r2SCAN+D3(BJ)-ATM+SOC gives Y2CSe (P63/mmc) a volume of 20.1 Å^3/atom.

In experiments on La2Ti2O7 (P21), the volume is 12.65 Å³/atom (diffraction). PBEsol+U predicts that La2Ti2O7 (C2/m) has a volume of 16.6 Å^3/atom.

MACE-MPA-0 (machine-learned potential) predicts that RuBa2LiO6 (Fm-3m) has a volume of 13.7 Å^3/atom.

PBEsol predicts that AlNiRuTa (P4mm) has a volume of 13.8 Å^3/atom.

optB88-vdW predicts that SnPtS2Se (C2/m) has a volume of 25.6 Å^3/atom.

PBEsol predicts that TlKS2 (P-6m2) has a volume of 28.7 Å^3/atom.

PBEsol gives VCu2AgSe4 (P-42m) a volume of 22.9 Å^3/atom.

r2SCAN-L gives ZnY2Sb (Amm2) a volume of 25.3 Å^3/atom.

In the lab, TaAlO4 (C2/m) shows a volume of 11.73 Å³/atom (diffraction). r2SCAN gives TaAlO4 (I41md) a volume of 10.3 Å^3/atom.

rVV10 predicts that alpha-N (Pa-3) (at p = 3 GPa) has a volume of 15.3 Å^3/atom.

MACE-MPA-0 (machine-learned potential) predicts that Mg3ZnO4 (Pm-3m) (-4.5% uniaxial strain along [111]) has a volume of 9.5 Å^3/atom.

Experiment gives unstrained InP (F-43m) a volume of 25.03 Å³/atom (diffraction). r2SCAN0 predicts that zinc-blende InP (F-43m) (under biaxial strain of +2% in the (110) plane) has a volume of 26.0 Å^3/atom.

PBEsol predicts that Al3NAs2 (I-4m2) (at p = 8 GPa) has a volume of 16.4 Å^3/atom.

r2SCAN+SOC predicts that PtTeSe (P3m1) has a volume of 23.9 Å^3/atom.

MACE-MPA-0 (machine-learned potential) predicts that PdAuAgIn (I-4m2) has a volume of 17.9 Å^3/atom.

PET-MAD-S 1.6 (machine-learned potential) gives Bi3AuCu2Ba6 (Immm) a volume of 36.6 Å^3/atom.

LDA+SOC predicts that SnGe4Si (Imm2) has a volume of 23.9 Å^3/atom.

r2SCAN-L predicts that CoGe (Pnma) has a volume of 13.1 Å^3/atom.

PET-OMat-S (machine-learned potential) predicts that B3 BeSe (under biaxial strain of +1.5% in the (001) plane) has a volume of 17.7 Å^3/atom.

When SrSi2 (I41/amd) is measured, the volume is 22.63 Å³/atom (diffraction). PBEsol predicts that β-SrSi2 has a volume of 22.0 Å^3/atom.

HSE06 predicts that Sn2AlMgBa (I-4m2) has a volume of 28.3 Å^3/atom.

LAK gives K4Na4SOSe2 (I4mm) a volume of 25.2 Å^3/atom.

PBEsol predicts that RbK2LaCl6 (R3) (+3% uniaxial strain along [0001]) has a volume of 35.6 Å^3/atom.

As measured, unstrained Ag (P63/mmc) has a volume of 17.81 Å³/atom (diffraction). PBEsol gives 2H-Ag (under biaxial strain of -1% in the (11-20) plane) a volume of 16.5 Å^3/atom.

PBEsol predicts that Li2Au4YLa5 (I4mm) has a volume of 26.1 Å^3/atom.

PET-OMAD-S (machine-learned potential) predicts that Rb2PtP2 (Cmcm) has a volume of 28.2 Å^3/atom.

r2SCAN predicts that YIn3Cu4O8 (R-3m) has a volume of 14.2 Å^3/atom.

HSE12s gives Al3GaPSb3 (Cm) a volume of 26.8 Å^3/atom.

r2SCAN gives Sn3PdY2 (Cm) a volume of 24.2 Å^3/atom.

As measured, unstrained BaZrO3 (Pm-3m) has a volume of 14.73 Å³/atom (diffraction). optB88-vdW predicts that cubic BaZrO3 (Pm-3m) (+2% uniaxial strain along [001]) has a volume of 15.3 Å^3/atom.

revTPSS predicts that Al3Cu3Ir2 (P-62m) has a volume of 13.7 Å^3/atom.

MACE-MPA-0 (machine-learned potential) predicts that Sc2LuN (R-3m) has a volume of 19.6 Å^3/atom.